PBEsol predicts that a (100)-oriented surface of Y2Al3Si2 (C2/m, No. 12) (film 9.9 angstroms in thickness) has an electronic density of states near the Fermi level (within about 0.2 eV) of 0.599 states/eV per atom.

r2SCAN predicts that the (11-20) surface of Ba2SnTe3 (P-3m1) (7.1 Å film) has a calculated electronic band gap of 0.75 eV.

r2SCAN predicts that CsBiSSe (R3m, No. 160) has a me* of 0.23 mₑ.

LDA+U predicts that a (010)-oriented surface of AgZnInTe3 (Cm, No. 8) (film 4.5 angstroms in thickness) (remark: doubtful: it includes the strain energy of another functional's geometry) has an E_surf of 0.33 J m⁻².

r2SCAN-L gives AsSb4P (Cm, No. 8) a calculated electronic band gap of 0.30 eV.

HSEsol predicts that a (100)-oriented surface of Ba2HgSb2 (Cmc2_1, No. 36) (film 7.3 angstroms in thickness) has a calculated minimum direct band gap of 1.053 eV.

HSE06 predicts that a neutral O interstitial in Ba3LaRu2O9 (P63/mmc) (30-atom cell, from the pure elements) (remark: doubtful: it includes the strain energy of another functional's geometry) has a formation enthalpy of 0.88 eV.

r2SCAN predicts that Ni_Ti (6-fold site) in Ti4AlN3 (P6_3/mmc, No. 194) (dopant: Ni, 12.5%) (remark: doubtful: the result may have an error that comes from the set-up or the analysis) has an average distance from the impurity site to the 6 nearest atoms of 2.196 Å.

r2SCAN gives a (100)-oriented surface of TaAl (I4_1/amd, No. 141) (film 9.8 angstroms in thickness) a workfunction of 4.51 eV.

vdW-DF-C09 predicts that a (100)-oriented surface of Cu5In (Cmmm, No. 65) (film 5.7 angstroms in thickness) has an electronic density of states near the Fermi level (within about 0.2 eV) of 0.323 states/eV per atom.

r2SCAN predicts that neutral Va_V in VSnS3Te (P3m1, No. 156) (supercell of 24 atoms) has an electronic density of states near the Fermi level (within about 0.4 eV) of 0.283 states/eV per atom, a spin polarization P close to the Fermi level of 58.29 %, a M_tot per cell of 2.481 Bohr magnetons and a maximum site-projected spin moment of 1.123 Bohr magnetons.

r2SCAN+rVV10 predicts that MnB (Cmcm) has an electronic density of states near the Fermi level (within about 0.4 eV) of 0.349 states/eV per atom, a spin polarization P close to the Fermi level of 8.14 % and a maximum site-projected spin moment of 2.216 Bohr magnetons.

WC gives a (001)-cut slab of NbGaF6 (thickness ≈ 13 Å, indices referred to the ordered cell) an electron affinity χ of 4.38 eV.

PBEsol gives the (110) surface of InGaNAs (Pmc21) (13.2 Å film) an ionization potential of 5.12 eV.

r2SCAN+rVV10 predicts that P_S in CoTeS2 (R-3m, No. 166) (dopant: P, 12.5%) has an electronic density of states near the Fermi level (within about 0.4 eV) of 0.367 states/eV per atom.

r2SCAN+D3(BJ) gives a free-standing 2D crystal of TiP2O6F2 (P-3m1, No. 164) (N = 3 layers) an ionization potential of 8.17 eV.

HISS predicts that Nb4CrSi3 (I4/mcm, No. 140) has an electronic density of states near the Fermi level (within about 0.4 eV) of 0.390 states/eV per atom.

PBEsol predicts that the (11-20) surface of La2RhPtP2 (P-6m2) (6.2 Å film) has an electronic density of states near the Fermi level (within about 0.2 eV) of 0.796 states/eV per atom.

PBEsol gives a (111)-cut slab of Hf2Co6B (~9 Å thick, indexed on the ordered crystal's axes, outermost Co replaced by Ni) an electronic density of states near the Fermi level (within about 0.2 eV) of 0.619 states/eV per atom, a spin polarization P close to the Fermi level of -34.28 % and a maximum site-projected spin moment of 0.307 Bohr magnetons.

MEAM (force field) predicts that TiPt (P4/mmm, No. 123) has a mean atomic volume of 15.8 Å³/atom. In the lab, TiPt (Pm-3m) shows a volume of 16.26 Å³/atom (diffraction).

HSE06 predicts that Se_S (site 2 of 3) in ordered Mg0.2Cd0.8S (I-4m2, No. 119) (sublattice concentration 1/15) has a calculated widest gap in the density of states around EF of 2.383 eV and a calculated HOMO-LUMO gap of 2.383 eV.

PET-OMat-S+D3(BJ) (machine-learned potential) gives LaAuPH (P3m1) a mean atomic volume of 17.1 Å³/atom.

PBEsol gives Ag4Hf2S4TeSe (Cm, No. 8) a me* of 0.27 mₑ.

PBEsol predicts that a (11-20)-oriented surface of Zr4RuAlC2 (P-6m2, No. 187) (film 6.5 angstroms in thickness) (remark: doubtful) has an electronic density of states near the Fermi level (within about 0.2 eV) of 0.642 states/eV per atom.